First-principles data

- Rb2AgVSe4 [Fddd]: r²SCAN+rVV10 volume 30 Å³ per atom [observed: volume = 30.71 Å³/atom (diffraction)]